LaAg3Al2 (P6/mmm, no. 191) | DFT (LDA) | V/N: 19.1 Å³/atom [experiment: volume 20.21 Å³/atom (diffraction)]
ScNb2Al (P4/mmm, no. 123) | HISS (remark: doubtful: the average over energy may be far from the value at the Fermi level itself, and can even change the other way) | electronic density of states near the Fermi level (within about 0.2 eV): 0.483 states/eV per atom
Sn3SSe5 (P3m1, no. 156) | rVV10 | V/N: 26.4 Å³/atom
PdPtTe2 (C2/m) | PBEsol+DMFT | max. long-lived d moment (PM state): 0.018 μ_B | maximum equal-time d-shell moment: 0.702 μ_B | quasiparticle mass renormalization: 1.010
ordered Mg0.75Zn0.25O (R-3m, no. 166), -1.5% uniaxial strain parallel to [0001] | DFT (r2SCAN) | V/N: 9.3 Å³/atom
ZrMoS3Te (P3m1, no. 156) | HSE06+D3(BJ) | theoretical band-gap energy: 0.00 eV
kusachiite (Bi2CuO4) | PBEsol+DMFT (remark: not the ground state) | max. long-lived d moment (PM state): 0.813 μ_B | maximum equal-time d-shell moment: 0.929 μ_B
SrMg2PAs (P3m1, no. 156) | DFT (LDA) | theoretical direct band gap: 1.948 eV